formula & symmetry & case & observed & theory & remark & result \\
\hline
SnO$_2$ & P3$_1$21 & - & - & PBE+D3 & doubtful: it includes the strain energy of another functional's geometry & total energy with respect to the P3221 structure 0.02 meV atom⁻¹ \\
LaYSc$_2$O$_6$ & P4/mmm & - & - & MACE-MPA-0 (machine-learned potential) & - & softest optical mode frequency at q = 0 (negative if unstable) -198.3 1/cm \\
PbCdSSe & P3m1 & - & - & PET-MAD-S 1.6 (machine-learned potential) & - & ΔE$_f$ -0.6 eV per atom \\
Pt & Fm-3m & - & volume = 15.08 Å³/atom (diffraction) & DFT (PBEsol) & - & mean atomic volume 15 Å^3/atom \\
HfCoNi$_2$Si$_4$ & Pm & - & - & DFT (PBE) & - & mean atomic volume 13 Å^3/atom \\
PdAg$_2$ZnAl$_4$ & Amm2 & -1.6% biaxial strain in the (010) plane & - & DFT (PBEsol) & - & lattice parameter a 8.076 angstrom; cell parameter along the b axis 3.049 angstrom; lattice constant c 10.15 angstrom; density 6.581 g/cm^3; average nearest-neighbour interatomic distance 2.609 angstrom; shortest Ag–neighbor distance in the first coordination shell 2.761 angstrom \\
TiWCo6 & P4/mmm & - & - & PET-OMat-S (machine-learned potential) & - & stiffness matrix element C44 173.0 GPa; ν$_{VRH}$ 0.254; aggregate compressional wave velocity V$_P$ 5.951 km s⁻¹; transverse elastic wave velocity in the polycrystal 3.417 km s⁻¹; Θ$_D$ (elastic) 500.9 K \\
Sc2InAlO6 & R3 & - & - & HSE06 hybrid DFT & - & computed minimum direct band gap 5.647 eV \\
IrCo$_2$Ni & P$\bar{6}$m2 & on the lattice of FeCo2Ni & - & DFT (PBEsol) & - & density of states within about 0.2 eV of the Fermi energy 1.330 states/eV per atom; ⟨v$_F$⟩ 2.737 10⁵ m/s; spin polarization around the Fermi energy -17.55 %; maximum site-projected spin moment 1.485 μB; isotropically averaged Drude plasma energy 6.139 eV; ω$_p$ (basal plane) 6.599 eV \\
Ga$_2$SeS & - & two-dimensional structure, +1% biaxial strain in its plane & - & DFT (PBE) & doubtful & conduction band minimum below the vacuum level 4.3 eV \\
SnSi$_3$C$_2$Ge$_2$ & Cmm2 & at 7.5 GPa & - & r2SCAN meta-GGA & - & lattice parameter a 6.200 angstrom; cell parameter along the b axis 7.598 angstrom; lattice constant c 5.205 angstrom; density 5.042 g/cm^3; average nearest-neighbour interatomic distance 2.044 angstrom; shortest Si–neighbor distance in the first coordination shell 1.872 angstrom \\
SnPbSeTe & Pmn21 & at 1.5 GPa & - & B3LYP & - & computed energy gap 1.4 eV \\
WCr$_7$ & P2/m & - & - & DFT (PBEsol) & - & mean atomic volume 12 Å^3/atom \\
VWN2Se2 & P4/mmm & - & - & DFT (PBE) & - & maximum site-projected spin moment 0.940 μB \\
NbReSe$_4$ & P$\bar{6}$m2 & on the lattice of NbReS4 & - & rev-vdW-DF2 & - & computed energy gap 0.0 eV \\
Cr$_4$GaAlB$_4$ & Cmmm & - & - & WC & - & density of states within about 0.2 eV of the Fermi energy 0.552 states/eV per atom \\
wurtzite AlAs & - & - & AlAs (zinc blende, F-43m): band gap = 2.15 eV (300 K, indirect) & DFT (PBEsol) & - & computed energy gap 1.6 eV \\
PtNiSi & F$\bar{4}$3m & at 10 GPa & - & DFT (PBE) & - & mean atomic volume 14 Å^3/atom \\
FePdB2 & Imma & - & - & DFT (PBEsol) & - & density of states within about 0.2 eV of the Fermi energy 0.500 states/eV per atom; spin polarization around the Fermi energy -48.29 %; maximum site-projected spin moment 0.868 μB \\
NaO3Cl & P213 & - & a = 6.576 Å (single crystal, 298.2 K, X-ray diffraction), density = 2.487 g/cm³ (cubic, 298 K) & DFT (PBEsol) & - & lattice parameter a 6.554 angstrom; density 2.511 g/cm^3; average nearest-neighbour interatomic distance 1.684 angstrom \\
Cu$_4$OCl$_2$ & I4/mmm & at 3 GPa & - & DFT (PBEsol) & - & mean atomic volume 14 Å^3/atom \\
NaCuO & I4/mmm & -1% biaxial strain in the (001) plane & - & DFT (PBEsol) & - & m$_e$* 0.62 m0 \\
Zr$_4$CAs$_4$ & I4/mmm & -3.6% biaxial strain in the (001) plane & - & HSE06 hybrid DFT & - & computed energy gap 0.0 eV \\
PbWS$_2$Se$_2$ & Cm & - & - & r2SCAN meta-GGA & doubtful & density of states within about 0.2 eV of the Fermi energy 0.248 states/eV per atom \\